Calculated properties

| crystal | symmetry | system | method | remark | result | expt. |
|---|---|---|---|---|---|---|
| Zn5Ru5Y2 | Pmmm, No. 47 | - | DFT-r2SCAN | - | mean Bader charge on yttrium atoms 1.77 e; mean Bader charge on ruthenium atoms -0.66 e; mean Bader charge on zinc atoms -0.05 e | - |
| ordered LaSn0.5Ge0.5 | P2_1/m, No. 11 | - | DFT-r2SCAN | - | mean Bader charge on lanthanum atoms 1.30 e; mean Bader charge on tin atoms -1.18 e; mean Bader charge on germanium atoms -1.41 e | - |
| Sr8As5H | I-4, No. 82 | - | r2SCAN+rVV10 shifted to the HSE06 gap | - | RI (long-wavelength limit) 2.71; electronic part of the relative permittivity (εel) 7.33; refractive index at 589 nm 3.27; optical anisotropy Δn in the long-wavelength limit 0.066; birefringence Δn at 589 nm 0.138; direct absorption edge (α = 1 μm⁻¹) 2.22 eV | - |
| CsTm(SeO3)Cl2 | P21/c | - | DFT-HSE06 | 4f levels left out | computed direct band gap 6.03 eV | - |
| Tl3KF6 | P2_1/c, No. 14 | - | DFT-r2SCAN | - | K 3p orbital occupancy per atom 6.0; band center ε_3p − E_VBM of occupied K states -10.58 eV; Tl 6s orbital occupancy per atom 1.4; band center ε_6s − E_VBM of occupied Tl states -2.38 eV; Tl 6p orbital occupancy per atom 0.5; band center ε_6p − E_VBM of occupied Tl states -2.85 eV | - |
| GaAg4Y5 | P4/mmm, No. 123 | - | DFT-r2SCAN | - | dip position in the reflection spectrum 390 nm; reflectance at the dip 35 % | - |
| ZrBaSi2O7 | P2_1/c, No. 14 | - | DFT-r2SCAN | - | electron effective mass along c 4.7 m₀; electron effective mass along [010] 6.1 m₀; me* (⊥ bc) 32 m₀ | - |
| AlPt3Ca3 | Cmcm, No. 63 | - | DFT-r2SCAN | - | hyperbolic bandwidth 0.00 eV; mean interband ε″ (800–2500 nm) 35 | - |
| Pt2RuLa4 | Pbam, No. 55 | - | DFT-r2SCAN | - | volume per atom 28.6 Å³ per atom | - |
| Sc2MnNi9 | P4/mmm | - | DFT-r2SCAN | - | local magnetic moment on Sc -0.12 Bohr magnetons; local magnetic moment on Mn 3.62 Bohr magnetons | - |
| LaTlI | P-3m1, No. 164 | - | DFT-HSE06 | - | computed direct band gap 1.20 eV; computed E_gap with SO coupling 0.39 eV; computed lowest direct energy gap with spin–orbit effects 0.77 eV | - |
| Sc3O3Se | R-3, No. 148 | - | DFT-r2SCAN | - | conduction-band effective mass 0.76 m₀ | - |
| C16H8O10Sc2 | I4_122, No. 98 | - | r2SCAN+rVV10 | - | conduction-band effective mass 2.10 m₀ | - |
| Pu3AlCs2O12 | C2/m, No. 12 | - | r2SCAN+U | - | volume per atom 16.7 Å³ per atom | - |
| PuPoO4 | I41/amd | - | DFT-r2SCAN | - | volume per atom 13.3 Å³ per atom | - |
| Sn6Ni6Mg | P6/mmm, No. 191 | - | DFT-r2SCAN | - | computed band gap 0.00 eV | - |
| V2CoO6 | C2/c, No. 15 | - | r2SCAN+U | - | net magnetization 0.33 μB per atom | V2CoO6 (P-1): saturation moment per atom 0.3556 μB (single crystal, in a saturating field, magnetisation) |
| Ru2SrRbO8 | C2/m, No. 12 | - | DFT-r2SCAN | - | Rb 4p orbital occupancy per atom 6.0; rubidium 4p band centre (filled states only, Fermi level at zero) -10.16 eV; Ru 4d orbital occupancy per atom 5.3; ruthenium 4d band centre (filled states only, Fermi level at zero) -6.50 eV; O 2p orbital occupancy per atom 4.8; oxygen 2p band centre (filled states only, Fermi level at zero) -4.08 eV | - |
| FeEu2H6 | Fm-3m, No. 225 | 151Eu Mössbauer spectrum | DFT-r2SCAN | - | Eu isomer shift relative to EuF3 -10.5 mm/s; europium nuclear quadrupole coupling e²Qq 0.00 mm/s | - |
| HgMgCaF6 | P4_2nm, No. 102 | - | DFT-HSE06 | - | computed direct band gap 5.35 eV; computed E_gap with SO coupling 4.88 eV; computed lowest direct energy gap with spin–orbit effects 5.23 eV | - |
| Ra2CdPoO6 | Fm-3m | - | r2SCAN + SOC | - | valence-band spin splitting 0.00 meV; valence-band spin-splitting constant 0.00 eV Å; spin-orbit-induced spin splitting in the conduction band 0.00 meV; conduction-band spin-splitting coefficient α 0.00 eV Å | - |
| V2O(BO3) | P21/c | - | r2SCAN+U | - | V 3d partial density of states at the Fermi level per eV per V atom 1.08; B 2p partial density of states at the Fermi level per eV per B atom 0.019; O 2p partial density of states at the Fermi level per eV per O atom 0.070 | - |
| Sc5Ni2Te | I4/mcm | - | DFT-r2SCAN | metallic, and in good metals electrons carry most of the heat | Pugh's ratio B/G 2.45; longitudinal sound velocity vL 5.02 km/s; shear wave velocity 2.58 km/s; average elastic wave velocity vm 2.89 km/s; Debye temperature (ΘD) 318 K; minimum lattice thermal conductivity κ_min 0.77 W/(m·K) | - |
| CoNbB | P-62m, No. 189 | - | DFT-r2SCAN | - | magnitude of the Co quadrupole coupling constant 20.1 MHz; frequency of the uppermost Co NQR line 4.30 MHz | - |
| Pa2LuO6 | Immm, No. 71 | - | DFT-r2SCAN | - | CIELAB lightness 42; colour parameter a* -1; CIELAB b* -4; chroma C* 4 | - |
| Ti3SiO | Cmcm, No. 63 | - | DFT-r2SCAN | - | B0 182 GPa | - |
| Pd6UCa | P4/mmm, No. 123 | - | DFT-r2SCAN | - | D(EF) with spin-orbit interaction 0.37 per eV per atom | - |
| AlZn2Ag5Ca2 | P4/mbm, No. 127 | - | DFT-r2SCAN | - | DOS at EF 0.37 per eV per atom | - |
| TaHfAs | Pnma, No. 62 | - | DFT-r2SCAN | - | mean Bader charge on hafnium atoms 1.31 e; mean Bader charge on tantalum atoms 0.33 e; mean Bader charge on arsenic atoms -1.64 e | - |
| Fe11InO16 | Cmcm | - | r2SCAN+U | - | E_VBM − E_VBM(opposite spin) 0.78 eV; width of the fully spin-polarized energy window above the CBM 0.88 eV | - |
| Ir3RhLa6 | P2_1/m, No. 11 | - | DFT-r2SCAN | - | La 5d partial density of states at the Fermi level per eV per La atom 0.55; La 4f partial density of states at the Fermi level per eV per La atom 0.051; Rh 4d partial density of states at the Fermi level per eV per Rh atom 0.18; Ir 5d partial density of states at the Fermi level per eV per Ir atom 0.10 | - |
| NiMgCaH4 | P2_13, No. 198 | - | r2SCAN shifted to the HSE06 gap | - | direct absorption edge (α = 10 μm⁻¹) 3.15 eV; direct optical absorption coefficient α at λ = 589 nm 0.00 per μm; ideal solar cell efficiency for a 0.5 μm thick absorber with direct absorption only 4.3 % | - |